DFT results

cubic Ti$_{2}$BiKO$_{6}$ (Fm$\bar{3}$m, no. 225); LDA (VWN) (remark: doubtful); hole conductivity effective mass (directional harmonic mean) 1.375 m₀
Ga4Se3S (P3m1); PBE+D3(BJ); hole conductivity effective mass (directional harmonic mean) 0.265 m₀
ZnTe (F-43m), +1% biaxial strain in the (001) plane; PW91; calculated direct band gap 0.939 eV; vs measured: unstrained ZnTe (F-43m): band gap 2.39 eV (2 K)
ScMg (Pm-3m), on the lattice of ScAg; r2SCAN+SOC; calculated E$_{g}$ 0.00 eV
monoclinic Al$_{6}$P$_{3}$AsSb$_{2}$ (Pm, no. 6); DFT-PBEsol; E$_{f}$ -0.34 eV/atom
tetragonal ZrO$_{2}$ (P4$_{2}$/nmc, no. 137); DFT-PBEsol; m$_{e}$* 0.75 m₀
monoclinic MoWRe$_{2}$Te$_{8}$ (Pm, no. 6), at 1.5 GPa; PBE+D3(BJ); unit-cell edge length a 6.279 Å; b lattice parameter 3.403 Å; length of lattice vector c 13.36 Å; theoretical density 9.781 g/cc; nearest-neighbor distance averaged over all atoms 2.691 Å; shortest Te nearest-neighbour distance 2.651 Å
fcc Ir (Fm-3m); DFT-PBE; elastic stiffness c44 269.2 GPa; vs measured: C44 256 GPa (fcc, 298 K)
triclinic MnCuO$_{2}$ (P$\bar{1}$, no. 2), at 4.5 GPa; DFT-r2SCAN; unit-cell edge length a 2.851 Å; b lattice parameter 3.060 Å; length of lattice vector c 5.863 Å; theoretical density 5.647 g/cc; nearest-neighbor distance averaged over all atoms 1.845 Å; shortest O nearest-neighbour distance 1.822 Å; vs measured: MnCuO2 (crednerite, C2/m) at ambient pressure: density 5.3 g/cm³; MnCuO2 (P-1): a = 2.88 Å (2 K, neutron powder diffraction, on the paper's own axes)
hexagonal Ga$_{6}$BSi$_{2}$ (P$\bar{6}$2m, no. 189); DFT-PBE (remark: doubtful); DOS at E$_{F}$ 0.423 states/eV per atom
monoclinic FeLiS$_{2}$O$_{8}$ (C2/m, no. 12), +0.75% biaxial strain in the (100) plane; DFT-PBEsol; longest S–X distance (X = first-shell neighbor) 1.507 Å; relative change in the (100) interplanar spacing -0.133 %
cubic MnFeSr$_{2}$O$_{6}$ (Fm$\bar{3}$m, no. 225); DFT-PBEsol; magnetic moment per atom 0.68 Bohr magnetons per atom
Sr2N (R-3m), +1% uniaxial strain along [0001]; DFT-PBEsol; mean transverse strain ε$_{trans}$ -0.041 %
rhombohedral AlAuSe$_{2}$ (R3m, no. 160); PET-OMat-S (machine-learned potential) (remark: without LO-TO splitting); maximum zone-center phonon frequency (no LO-TO splitting) 336 cm^-1
rhombohedral AlInO$_{3}$ (R3c, no. 161), +0.5% biaxial strain in the (10-10) plane; DFT (LDA); volume per atom 10.0 Å³/atom
orthorhombic Ga$_{2}$MoSc (Pmm2, no. 25), +1% biaxial strain in the (001) plane; DFT-PBE; density of states N(E) averaged over approximately E$_{F}$ ± 0.2 eV 0.724 states/eV per atom; average electron speed at the Fermi level 3.029 10⁵ m/s; strain energy 1.854 meV atom⁻¹; mean in-plane stress σ$_{∥}$ (positive = tensile) 1.959 GPa
monoclinic ordered InTe$_{0.5}$Se$_{0.5}$ (Cm, no. 8), -2.4% biaxial strain in the (001) plane; PBE+D3(BJ); calculated direct band gap 0.618 eV
monoclinic Bi$_{2}$Zn$_{3}$S$_{2}$Cl$_{8}$ (C2/m, no. 12); PBE+D3(BJ); hole conductivity effective mass (directional harmonic mean) 1.553 m₀
MoS$_{2}$, nanosheet; DFT-PBE; E$_{f}$ -0.90 eV/atom
Co3HgC (Pm-3m); DFT-r2SCAN; magnetic moment per atom 0.99 Bohr magnetons per atom
fcc CoH; DFT-r2SCAN; magnetic moment per atom 0.71 Bohr magnetons per atom
YInAlN3 (I4mm); DFT-PBEsol; volume per atom 12.0 Å³/atom
tetragonal TaFeBa$_{2}$O$_{6}$ (P4/mmm, no. 123); DFT-PBEsol; volume per atom 13.1 Å³/atom
trigonal AlGaInP$_{3}$ (P3m1, no. 156), -2% biaxial strain in the (0001) plane; GW (G0W0@LDA); calculated direct band gap 1.988 eV